First-principles data

4H-ZnS in P63mc, No. 186, -4.5% biaxial strain in the (0001) plane by PBE -> lattice parameter a 3.675 Å, unit cell dimension c 12.95 Å, volumetric mass density 4.274 g/cm³, mean nearest-neighbour (NN) spacing 2.305 Å, shortest bond length from Zn to its first coordination sphere 2.305 Å, distance from Zn to its farthest first-shell neighbor 2.337 Å [measured: unstrained ZnS (4H, P63mc): a = 3.82, c = 12.48 Å; unstrained ZnS (wurtzite, P63mc): density 4.09 g/cm³ (natural mineral)]
BaGeF6 in R-3m, No. 166 by WC (remark: without LO-TO splitting) -> highest-frequency Γ mode without LO–TO splitting 582 1/cm
ordered Hf0.25Zr0.75S2 in Amm2, No. 38 by PBEsol -> CBM effective mass 0.16 m0
Mg2TiSiO6 in R3 by PBEsol -> volumetric mass density 3.860 g/cm³, mean nearest-neighbour (NN) spacing 1.856 Å, lattice parameter a 4.921 Å, unit cell dimension c 13.57 Å, ⟨d⟩ from the Ti site to its 6 NNs 1.965 Å
Ti2Si3C5 in R3m, No. 160, -0.8% uniaxial strain along [1-100] by r2SCAN (remark: doubtful) -> hole effective mass (harmonic mean over directions) 0.748 m0
silver gold selenide (AgAuSe) in Cmme, No. 67 by rev-vdW-DF2 -> theoretical minimum vertical band gap 1.338 eV
molybdenum vanadium nitride (MoV4N5) in R-3m, No. 166, at 8 GPa by PBEsol -> cell volume per atom 8.6 Å³/atom
LaTeCl in P4/nmm, No. 129, -3.6% uniaxial strain along [110], other dimensions held by r2SCAN -> mean nearest-neighbour (NN) spacing 3.089 Å, shortest bond length from Cl to its first coordination sphere 3.000 Å, distance from Cl to its farthest first-shell neighbor 3.223 Å
Ag4Bi4Se7S in R3m, No. 160 by PBEsol -> formation energy -0.26 eV per atom
ZnGa6SiN8 in P-42m, No. 111, +3.6% shear strain between [110] and [001] by AM05 -> hole effective mass (harmonic mean over directions) 0.501 m0
ZrSnN2Cl2, two-dimensional structure by PBEsol -> lattice parameter a 3.492 Å, lattice constant b 6.345 Å, mean nearest-neighbour (NN) spacing 2.304 Å, thickness d from the bottommost to the topmost atom 6.420 Å, shortest bond length from N to its first coordination sphere 2.087 Å, distance from N to its farthest first-shell neighbor 2.307 Å
In3GaP3Bi in Pmm2 by PBE -> theoretical electronic band gap 0.00 eV
DyBi2O4F in P4/mmm, No. 123 by SevenNet-l3i5 (machine-learned potential) -> lowest zone-center optical phonon frequency (negative if imaginary) -64.44 1/cm
KO4Cl in F-43m, No. 216, at 3 GPa by PBEsol -> cell volume per atom 15.5 Å³/atom [measured: KO4Cl (F-43m) at ambient pressure: volume 17.37 Å³/atom (diffraction)]
ordered GaP0.25As0.75 in Pmm2, No. 25 by PBE -> theoretical minimum vertical band gap 0.428 eV [measured: GaP0.25As0.75 (alloy, F-43m): band gap 1.72 eV (film, photoluminescence)]
ordered Ge0.125Si0.875 in P-4m2, No. 115 by SevenNet-0 (machine-learned potential) -> cell volume per atom 20.8 Å³/atom
lutetium scandium indium nitride (Lu2ScInN4) in R3m, No. 160 by PBE -> cell volume per atom 12.7 Å³/atom
barium sodium sulfide (BaNa2S2) in P-3m1, No. 164 by LDA -> elastic tensor component C13 30.03 GPa, elastic tensor component C33 65.35 GPa, elastic tensor component C44 27.30 GPa, Hill-averaged Poisson ratio 0.268, longitudinal wave velocity of the polycrystalline aggregate 4.791 km/s, shear sound speed (polycrystalline) 2.699 km/s
cobalt nickel silicide (Co2Ni3Si10) in R-3m, No. 166, +1.6% biaxial strain in the (0001) plane, other dimensions held by MACE-MPA-0 (machine-learned potential) -> strain energy Es 8.069 meV atom⁻¹, average in-plane normal stress (+ tensile, − compressive) 5.743 GPa
HfZrS2Se2, two-dimensional structure, +1.5% biaxial strain in its plane by PBE0@PBE -> theoretical electronic band gap 2.46 eV
titanium oxide (TiO2) in P6222, No. 180, +4.5% shear strain between [1-100] and [11-20] by Buckingham (force field) -> strain energy Es 1.705 meV atom⁻¹, shearing stress 0.570 GPa
tantalum molybdenum carbide (TaMoC2) in R-3m, No. 166, at 6 GPa by PBE -> (V − V0)/V0 -1.755 %
potassium scandium hafnium oxide (KScHf2O6) in Amm2, No. 38, on the lattice of KScTi2O6 by PBEsol -> hole effective mass (harmonic mean over directions) 1.569 m0
Pd-Au-Ag compound Pd2Au3Ag in C2/m, No. 12, +1% biaxial strain in the (001) plane by vdW-DF2 -> density of electronic states g(E) within roughly 0.2 eV on either side of the Fermi level 0.365 states/eV per atom, strain energy Es 1.290 meV atom⁻¹, average in-plane normal stress (+ tensile, − compressive) 1.116 GPa
Sb2Se3 in Pnma, -3% uniaxial strain along [001] by PBE+D3(BJ) (remark: doubtful) -> CBM effective mass 0.16 m0 [measured: unstrained Sb2Se3 (Pnma): electron mass 2.2 m_e]
Cd-Mn-Bi compound CdMnBi2 in P4/nmm, No. 129 by r2SCAN (remark: not the ground state) -> magnetization M 0.94 μB/atom
CsAuO in Cmcm by PBEsol -> formation energy -0.84 eV per atom
ordered WSe1.5Te0.5 in P3m1, No. 156, +0.5% biaxial strain in the (0001) plane by optB88-vdW -> cell volume per atom 23.0 Å³/atom
wurtzite ZnTe in P63mc, No. 186, +1.5% biaxial strain in the (0001) plane by PBEsol -> lowest zone-center optical phonon frequency (negative if imaginary) 42.00 1/cm
CoAuGeSi in Pmn21, No. 31, -2.4% biaxial strain in the (010) plane by PBEsol -> lattice parameter a 3.486 Å, lattice constant b 5.641 Å, unit cell dimension c 5.836 Å, volumetric mass density 10.32 g/cm³, mean nearest-neighbour (NN) spacing 2.360 Å, shortest bond length from Au to its first coordination sphere 2.367 Å
Mg-Al compound MgAl in P2/m, No. 10, +1% uniaxial strain along [001], other dimensions held by PBEsol -> density of electronic states g(E) within roughly 0.2 eV on either side of the Fermi level 0.454 states/eV per atom, strain energy Es 0.412 meV atom⁻¹, uniaxial tensile stress (negative in compression) 0.767 GPa
D022 MoAl3, -0.8% uniaxial strain along [110] by PBEsol -> mean strain normal to the load axis 0.133 %